First-principles data

PBEsol run on NbTaK₂S₆ (Fm3̄m) (remark: doubtful: it includes the strain energy of another functional's geometry) finished: energy per atom referenced to the Pmm2 structure = -16.66 meV/atom
PBE run on CuTi (P3m1) finished: ρ × λ parallel to the c axis = 11.57 10⁻¹⁶ Ω m²
PBEsol run on GeBi₂SeTe₃ (Imm2) finished: formation energy per atom = -0.10 eV per atom
PBEsol run on Al₂NiCo (P4/mmm) finished: lowest zone-centre optic mode frequency (negative when imaginary) = 187.3 cm-1
r2SCAN run on PbSrGe₂O₆ (P4/mmm), [001] axis strained uniaxially by +0.75% finished: V/N = 11.2 Å³ per atom
HSE03 run on layered perovskite Ta₂SrLi₂O₇ (I4/mmm) finished: calculated minimum direct band gap = 3.888 eV [experiment: Ta2SrLi2O7 (Cmcm): optical gap 3.9 eV (roughly, at an unstated temperature, by diffuse reflectance, on a powder)]
PBE run on SnMn₆GeC₂ (P4/mmm), -1.5% isotropic strain within the (001) plane finished: D(E) averaged from about 0.2 eV below to about 0.2 eV above EF = 0.701 states/eV per atom, spin polarization around the Fermi energy = -38.93 %, max. atomic spin moment ms = 1.089 Bohr magnetons
PBE run on GaAl₂InO₆ (R3), under biaxial strain of +3% in the (0001) plane, other dimensions fixed finished: calculated minimum direct band gap = 2.465 eV
PBEsol run on NbTaN₂ (P6̄) finished: D(E) averaged from about 0.4 eV below to about 0.4 eV above EF = 0.137 states/eV per atom
LDA run on CdSiNCl (P3m1) (remark: without LO-TO splitting) finished: highest Γ-point phonon frequency = 985 cm-1
r²SCAN+rVV10 run on Bi₂GaIn (P3m1) finished: D(E) averaged from about 0.2 eV below to about 0.2 eV above EF = 0.069 states/eV per atom
PBE+D3(BJ) run on Mo₃WS₄Te₄ (Pm), +0.5% isotropic strain within the (001) plane finished: calculated band gap = 0.00 eV
LDA run on MoW₂GeSi₅ (Fmm2) finished: maximum distance from Ge to its first-shell neighbors = 2.643 angstrom
LDA run on GeSb₂Se₄ (I4̄m2) finished: V/N = 24.9 Å³ per atom
PBEsol run on MoSSe, 2D sheet finished: average in-plane Young's modulus of the sheet = 123.8 N/m
PBEsol run on BiFeSbTe₄, 2D sheet finished: D(E) averaged from about 0.2 eV below to about 0.2 eV above EF = 0.780 states/eV per atom, spin polarization around the Fermi energy = -52.79 %, max. atomic spin moment ms = 2.957 Bohr magnetons